Formula, Space group, Case, Theory, Remark, Result, experiment
cubic ZrO2, Fm-3m, at 3 GPa, DFT (PBE), -, volume 11 Å³/atom, ZrO2 (Fm-3m) at ambient pressure: volume 11.34 Å³/atom (diffraction)
wurtzite GaN, -, -2% uniaxial strain along [1-100], PBE0@PBE, -, calculated bandgap energy 3.8 eV, "unstrained GaN (2H, P63mc): band gap 3.44 eV (direct)"
GeHf3O8, P4/mmm, -, DFT (PBE), -, formation energy from the elements -2.7 eV/atom, -
HfS5Se5Zr4, P3m1, -, DFT (LDA), doubtful: the gap is so narrow that the bands may be crossed or inverted, calculated bandgap energy 0.1 eV, -
C2NbSi, P3m1, -, PET-MAD-S 1.6 (machine-learned potential), -, single-crystal elastic constant C44 74.96 GPa; Poisson's ratio νH in the Hill approximation 0.278; longitudinal acoustic velocity (polycrystalline average) 8.278 km s⁻¹; polycrystalline shear wave velocity 4.590 km s⁻¹; Debye temperature from elastic constants 660.0 K, -
ordered Cu2Sb0.5As0.5, P4mm, -, PET-MAD-S 1.6 (machine-learned potential), -, lowest Γ-point phonon frequency excluding acoustic modes (imaginary reported as negative) 53.02 1/cm, -
La2ScHf, Pmm2, -, PET-OMat-S (machine-learned potential), -, bulk modulus B0 41 GPa, -
TiW, Cmmm, "+1.6% biaxial strain in the (010) plane, other dimensions held", DFT (PBE), -, "near-Fermi-level density of states (DOS, window half-width ≈ 0.2 eV) 1.461 states/eV per atom; average vF 3.801 10⁵ m/s; E(ε) − E(0) 9.993 meV/atom; mean biaxial stress (tension positive) 6.473 GPa", -
AlBN2, P3m1, -, DFT (r2SCAN), -, formation energy from the elements -1.2 eV/atom, -
ordered ZnSe0.25Te0.75, P3m1, -, DFT (PBE), -, formation energy from the elements -0.5 eV/atom, -
Cr2OSe, R-3m, -, DFT (PBEsol), not the ground state, formation energy from the elements -0.5 eV/atom, -
Au, Fm-3m, at 12 GPa, DFT (PBEsol), -, volume 16 Å³/atom, "Au (Fm-3m) at ambient pressure: volume 16.88 Å³/atom (293 K, diffraction)"
InHF2, P4/mmm, +3% biaxial strain in the (001) plane, HSE06@PBE, -, calculated smallest direct gap 3.458 eV, -
CoFe2MnNi8, Pmm2, +1.6% biaxial strain in the (010) plane, DFT (PBE), -, maximum first-shell Co–neighbour separation r_max 2.580 angstrom; (010) out-of-plane strain -1.745 %, -
AlSc2N3, C2/m, C2/m order with 44% unlike pairs, TPSS, doubtful: it includes the strain energy of another functional's geometry, energy relative to the C2/m ordering with 50% unlike pairs -28.52 meV/atom, -
MoSn2, I4/mmm, -, DFT (PBEsol), -, volume 19 Å³/atom, -
InO4V, Cmmm, -, DFT (PBE), -, unit-cell edge length a 6.645 angstrom; lattice parameter b 6.928 angstrom; unit-cell parameter c 3.020 angstrom; volumetric mass density 5.488 g/cm³; average nearest-neighbor distance 1.922 angstrom, InO4V (phase not stated): density 4.61 g/cm³ (crystalline phase)
Al6TaTi, Cmmm, +3% biaxial strain in the (001) plane, DFT (LDA), -, volume 16 Å³/atom, -
N2Rb, I4/mmm, -1.5% biaxial strain in the (100) plane, PET-OMat-S (machine-learned potential), -, lowest Γ-point phonon frequency excluding acoustic modes (imaginary reported as negative) 134.5 1/cm, -
Al3B3N5Sb, Amm2, -, DFT (LDA), -, volume 12 Å³/atom, -
Br3ClO10Pb6W2, Amm2, +2% uniaxial strain along [001], DFT (PBE), -, volume 20 Å³/atom, -
BaF4Ni, Cmc21, -1.5% uniaxial strain along [100], vdW-DF, -, maximum spin magnetic moment on a single atom 1.706 μ_B, "unstrained BaF4Ni (Cmc21): ordered moment 2 μB (for Ni, approximate; moments along b axis)"
INPb2, R-3m, -, DFT (PBE), -, "near-Fermi-level density of states (DOS, window half-width ≈ 0.2 eV) 0.153 states/eV per atom; average vF 4.574 10⁵ m/s", -
WPF, P-6m2, at 2 GPa, PBE+D3(BJ), -, "near-Fermi-level density of states (DOS, window half-width ≈ 0.2 eV) 0.871 states/eV per atom", -